Calculated properties

formula & symmetry & system & functional & remark & result & expt. \\
\hline
Ta$_{2}$Ag & P4/nmm & - & MACE-MPA-0 (machine-learned potential) & - & elastic modulus C$_{44}$ 61.13 GPa; VRH Poisson's ratio 0.349; polycrystalline P-wave velocity 3.569 km/s; transverse wave speed c$_{T}$ in a polycrystalline solid 1.720 km/s; elastic-constant Debye temperature T$_{D}$ 219.7 K & - \\
RbKAu2SeS & Amm2 & -1% biaxial strain in the (001) plane & r2SCAN & - & ε$_{s}$ 8 & - \\
In$_{8}$SnPb & C2/m & -0.8% biaxial strain parallel to (010) & HSE06 & - & calculated VBM–CBM gap 0.0 eV & - \\
Zr$_{3}$Cd$_{3}$Cu$_{2}$ & P$\bar{6}$2m & - & PET-OMAD-S (machine-learned potential) & doubtful: it relaxed to a cell whose proportions differ from the given one's by over 8% & G$_{H}$ 34.99 GPa; isotropic Young's modulus in the Voigt–Reuss–Hill (VRH) scheme 93.63 GPa; elastic modulus C$_{11}$ 154.2 GPa; elastic modulus C$_{12}$ 66.83 GPa; elastic modulus C$_{13}$ 86.98 GPa; elastic modulus C$_{33}$ 97.13 GPa & - \\
Zr$_{2}$AuGa & P4/mmm & - & PBEsol & - & elastic modulus C$_{13}$ 112.2 GPa; elastic modulus C$_{33}$ 201.8 GPa; elastic modulus C$_{44}$ 88.71 GPa; unscreened plasma energy averaged over polarisation directions 5.057 eV; unscreened plasma energy in the basal plane 5.644 eV; free-carrier plasma energy in the c direction 3.606 eV & - \\
Hf2Zr2CN3 & P4mm & - & BLYP & - & E$_{form}$ -1.6 eV/atom & - \\
Na$_{2}$Cu$_{2}$SeTe & P$\bar{6}$m2 & - & HSE06 & - & E$_{form}$ -0.7 eV/atom & - \\
CsGeFBr$_{2}$ & P2$_{1}$/m & - & WC & doubtful & m$_{e}$* 0.55 mₑ & - \\
Ti$_{3}$Co & Immm & - & MEAM (force field) & doubtful: it relaxed to a cell whose proportions differ from the given one's by over 8%; without LO-TO splitting & highest-frequency Γ mode without LO–TO splitting 320 1/cm & - \\
η-Ti$_{3}$N$_{2}$ & - & at 15 GPa & HSE06 & without LO-TO splitting & highest-frequency Γ mode without LO–TO splitting 625 1/cm & - \\
Ba$_{2}$PoTe & P4/mmm & - & PBEsol0 & - & mean atomic volume 43 Å^3/atom & - \\
MgTa$_{2}$Sn & P4/mmm & - & rMS-RPBEl & - & E$_{form}$ 0.1 eV/atom & - \\
ZrVSe$_{4}$ & C2/m & - & r2SCAN+rVV10 & - & mean atomic volume 23 Å^3/atom & - \\
Cu6TeSe6 & R-3m & - & PBEsol & - & E$_{form}$ 0.1 eV/atom & - \\
Sc$_{2}$HfCu & P4/mmm & -1% [001] uniaxial strain & BEEF-vdW & - & D(E) averaged from about 0.2 eV below to about 0.2 eV above E$_{F}$ 1.116 states/eV per atom; Fermi-surface average of v$_{F}$ 2.555 10⁵ m/s; E(ε) − E(0) 0.497 meV/atom; uniaxial stress σ (positive in tension) -0.749 GPa & - \\
InBSb$_{2}$ & P$\bar{4}$m2 & -2% [100] uniaxial strain & PET-OMat-S (machine-learned potential) & - & mean atomic volume 26 Å^3/atom & - \\
SiP & R-3m & at 1.5 GPa & r2SCAN+D3(BJ) & without LO-TO splitting & highest-frequency Γ mode without LO–TO splitting 571 1/cm & SiP (Cmc21) at ambient pressure: highest zone-centre phonon = 554 cm⁻¹ (polarised Raman) \\
Sr$_{2}$CaMgO$_{4}$ & Cmmm & - & r2SCAN & - & m$_{e}$* 0.36 mₑ & - \\
Co$_{2}$Al$_{2}$Si & P$\bar{3}$m1 & -1% [0001] uniaxial strain & LDA & - & mean atomic volume 12 Å^3/atom & - \\
AgZnScSe$_{3}$ & Cm & - & r2SCAN & - & mean atomic volume 26 Å^3/atom & - \\
monoclinic V$_{6}$C$_{5}$ & C2/m & - & PBEsol & without LO-TO splitting & highest-frequency Γ mode without LO–TO splitting 820 1/cm & - \\
ScPtP & F$\bar{4}$3m & - & HSE06 & - & m$_{e}$* 0.10 mₑ & - \\
Ti$_{3}$Ir$_{2}$CoAl$_{3}$ & P$\bar{6}$2m & - & r2SCAN & - & lowest q = 0 optical phonon frequency ν$_{opt}$ (minus sign if imaginary) 98.56 1/cm & - \\
LaMgAg$_{2}$In$_{2}$ & P$\bar{3}$m1 & lattice fixed to that of SrMgAg$_{2}$In$_{2}$ & r2SCAN & - & electrical resistivity at 300 K 34 μΩ·cm & - \\
LiTlZrF$_{6}$ & P312 & -3% biaxial strain parallel to (0001) & MACE-MPA-0 (machine-learned potential) & - & E(ε) − E(0) 5.761 meV/atom; average in-plane stress (tensile positive) -1.740 GPa & - \\
NiPt5Fe2 & I4/mmm & - & PET-OMat-S (machine-learned potential) & - & K$_{0}$ 157 GPa & - \\
MgSnTeO$_{6}$ & P312 & - & PBEsol & - & G$_{H}$ 59.15 GPa; isotropic Young's modulus in the Voigt–Reuss–Hill (VRH) scheme 151.8 GPa; elastic modulus C$_{11}$ 266.0 GPa; elastic modulus C$_{12}$ 121.7 GPa; elastic modulus C$_{13}$ 56.03 GPa & - \\
InPOS3 & P1 & - & HSE06 & - & m$_{e}$* 0.50 mₑ & - \\
ordered Ba$_{0.5}$Ca$_{0.5}$Se & P6$_{3}$/mmc & lattice fixed to that of BaCaS$_{2}$ & LDA & without LO-TO splitting & highest-frequency Γ mode without LO–TO splitting 283 1/cm & - \\
ordered Sc$_{0.25}$Al$_{0.75}$N & Pm & +3% biaxial strain parallel to (100) & r2SCAN & - & calculated min. direct gap 3.714 eV & - \\
BaLaNaS$_{3}$ & Cmcm & - & HSE06 & - & E$_{form}$ -2.0 eV/atom & - \\
Cd$_{4}$Hg$_{3}$S$_{6}$Se & R3m & at 1 GPa & B3PW91 & - & calculated VBM–CBM gap 1.0 eV & - \\